Calculations on tetragonal VRhZn (space group P4/nmm, #129) (biaxial ε∥ = -1%, (001) plane) with HSE06 yield an E_strain of 2.689 meV atom⁻¹ and an average of the two in-plane principal stresses (tension taken as positive) of -3.203 GPa.
Calculations on hexagonal Ru3Zn (space group P-6m2, #187) ((10-10)-plane biaxial strain: +2%, cell clamped out of plane) with PBEsol (remark: without LO-TO splitting) yield a highest-frequency Γ mode without LO–TO splitting of 261 cm⁻¹.
With PBEsol, we obtain for tetragonal V5Pd (space group P4/mmm, #123) (keeping the Ti5Pd lattice) an average nearest-neighbor distance ⟨dNN⟩ of 2.747 Å and a mean distance between the vanadium site and the 12 closest atoms of 2.819 Å.
With r²SCAN, we obtain for cubic Pd6Ag2B (space group Fm-3m, #225) an a of 8.094 Å, a density of 10.84 g/cm³ and an average nearest-neighbor distance ⟨dNN⟩ of 2.242 Å.
With WC, we obtain for ZrGaAl2 (space group I4/mmm) (at 15 GPa) an average DOS within approximately ±0.2 eV of the Fermi level of 0.297 states/eV per atom and an average vF of 6.713 10⁵ m/s.
Calculations on cubic TiTaNbIr (space group F-43m, #216) (biaxial ε∥ = -0.5%, (001) plane) with r²SCAN yield an average DOS within approximately ±0.2 eV of the Fermi level of 0.752 states/eV per atom, an average vF of 3.620 10⁵ m/s, an E_strain of 0.903 meV atom⁻¹ and an average of the two in-plane principal stresses (tension taken as positive) of -1.871 GPa.
Calculations on hexagonal SnSi3 (space group P-6m2, #187) with PBEsol yield an average DOS within approximately ±0.2 eV of the Fermi level of 0.120 states/eV per atom.
Calculations on HfZrRu2Sb2 (space group P-4m2) with HSE06 yield a bulk modulus of 156 GPa.
With rev-vdW-DF2, we obtain for rhombohedral GaS (space group R-3m, #166) (uniaxial strain ∥ [0001]: -1%) a mean atomic volume of 21.7 A^3/atom. In the lab, unstrained GaS (P63/mmc) shows a volume of 21.57 Å³/atom (diffraction).
With RPA@r2SCAN, we obtain for orthorhombic Zr2RuSi2 (space group Immm, #71) a heat of formation of -0.89 eV atom⁻¹.
Calculations on orthorhombic TiNbCN (space group Pmm2, #25) with PBEsol yield a heat of formation of -0.78 eV atom⁻¹.
With r²SCAN, we obtain for rhombohedral CdMg3Se3Te (space group R3m, #160) a heat of formation of -1.19 eV atom⁻¹.
Calculations on monoclinic HfTe2Se (space group P21/m, #11) with LDA yield a mean atomic volume of 25.4 A^3/atom.
Calculations on monoclinic Ag5Ge (space group C2/m, #12) with r²SCAN yield an average DOS within approximately ±0.2 eV of the Fermi level of 0.286 states/eV per atom.
Calculations on Y3Ni2O6 (space group I4/mmm) with MACE-MPA-0 (machine-learned potential) yield a lowest q = 0 optical phonon frequency ν_opt (minus sign if imaginary) of 46.12 cm⁻¹.
With r²SCAN, we obtain for rhombohedral SrPbF6 (space group R-3, #148) a static dielectric constant κ of 5.3.